Computed values

Formula & Space group & Case & expt. & Method & Theoretical band gap E$_{g}$ [eV] \\
\hline
θ-alumina & - & (100) surface, slab thickness = 11.6 Å & bulk Al2O3 (θ, C2/m): band gap 7.4 eV & HSE06@PBE & 6.01 \\
WSiO4 & I41md & - & - & RPBE & 0.31 \\
CaCN2 & R-3m & (11-20) surface, 3.7 Å film & - & DFT-PBE & 3.46 \\
antifluorite potassium hexachloroplatinate & Fm-3m & - & - & DFT-PBE & 1.75 \\
RuPdGe2 & Pmn21 & (010) surface, 5.8 Å film & - & HSE03 & 0.00 \\
magnesium metasilicate (MgSiO$_{3}$) & R32 & - & MgSiO3 (enstatite, Pbca): band gap 8.8 eV (300 K, normal-incidence specular reflectance) & GW (G₀W₀@PBE) & 7.53 \\
NaCl-type barium oxide & - & (110) surface, slab thickness = 7.8 Å & bulk BaO (Fm-3m): band gap 4.2 eV (single crystal) & HSE06@PBE & 2.88 \\
Cu$_{4}$HgSe$_{8}$Si$_{2}$Zn & C2 & - & - & DFT-PBE & 0.25 \\
gallium antimonide (GaSb) & - & (10-10) slab, approx. thickness 8 Å, As instead of the outermost Sb & - & DFT-PBE & 0.73 \\
LaYSc2O6 & Cm & - & - & DFT (LDA) & 3.20 \\
orthorhombic perovskite lanthanum scandate & - & (100) surface, slab thickness = 11.5 Å & bulk LaScO3 (Pnma): band gap 6.0 eV (onset of optical conductivity) & DFT-PBE & 3.71 \\
Ag$_{2}$Au$_{3}$CuSn$_{2}$ & Pn-3m & - & - & DFT (r2SCAN) & 0.00 \\
indium arsenide (InAs) & - & - & band gap 0.36 eV & r2SCANh & 0.29 \\
wurtzite indium phosphide & P6$_{3}$mc & (10-10) surface, slab thickness = 14.2 Å & InP (P63mc): band gap 1.42 eV (nanostructure, 300 K, photoluminescence) & HSE06@PBE & 1.73 \\
AuBrI$_{2}$Rb & P-1 & - & - & HSEsol & 0.59 \\
Cu3TaSe3S & R3m & - & - & rev-vdW-DF2 & 1.64 \\